Calculated properties

Formula & Space group & Case & Theory & Remark & Result & experiment \\
\hline
trigonal HfZrCo$_4$ & #164 & - & MACE-MPA-0 (machine-learned potential) & without LO-TO splitting & top zone-centre optical mode 273 cm⁻¹ & - \\
cubic calcium hydride & #225 & (001) biaxial strain, ε = +1% & r2SCAN0 & - & calculated energy gap 2.02 eV & - \\
MnTe & F-43m & - & r²SCAN & - & net magnetic moment μ 2.50 Bohr magnetons per atom & - \\
FeCoNi2 & Pmmm & - & SevenNet-l3i5 (machine-learned potential) & - & Hill shear modulus 83.62 GPa; polycrystalline Young's modulus (Hill) 219.3 GPa; Hill-averaged Poisson ratio 0.311; polycrystalline longitudinal sound velocity 5.907 km/s; transverse wave speed c$_T$ in a polycrystalline solid 3.092 km/s; Debye temperature from elastic constants 462.7 K & - \\
AlRh & C2/m & - & r²SCAN & - & mean radius of the first coordination shell around the rhodium site 2.661 angstrom & - \\
rhombohedral strontium zinc oxide & #166 & (10$\bar{1}$0) biaxial strain, ε = -1% & HSE06 & - & calculated minimum direct band gap 4.448 eV; hole conductivity effective mass (directional harmonic mean) 1.357 m_0; E$_{strained}$ − E$_{unstrained}$ 1.863 meV atom⁻¹; average in-plane normal stress (+ tensile, − compressive) -1.450 GPa & SrZnO2 (Pnma): band gap = 3.95 eV (nanostructure, optical absorption edge) \\
tetragonal MnPt$_7$Si$_2$ & #139 & -3% uniaxial strain parallel to [001] & PBEsol & - & net magnetic moment μ 0.42 Bohr magnetons per atom & - \\
tetragonal AgZn$_5$ & #123 & - & PET-OMAD-S (machine-learned potential) & - & C$_{44}$ 13.95 GPa; Hill-averaged Poisson ratio 0.421; polycrystalline longitudinal sound velocity 3.845 km/s; transverse wave speed c$_T$ in a polycrystalline solid 1.422 km/s; Debye temperature from elastic constants 197.4 K & - \\
tetragonal Hf$_8$Pt & #139 & - & SevenNet-0 (machine-learned potential) & - & cell volume per atom 21.0 Å^3/atom & - \\
Ca2PtNiO6 & R-3 & - & PBEsol+DMFT & - & max. long-lived d moment (PM state) 0.106 Bohr magnetons; largest instantaneous d-shell moment m$_{inst}$ 1.244 Bohr magnetons & - \\
tetragonal Sr$_4$SSe$_3$ & #123 & - & PBEsol & - & cell volume per atom 29.1 Å^3/atom & - \\
tetragonal TiAl$_2$ & #141 & (100) biaxial strain, ε = -2.4% & r²SCAN & - & cell volume per atom 15.2 Å^3/atom & unstrained TiAl2 (Cmmm): volume = 16.09 Å³/atom (diffraction) \\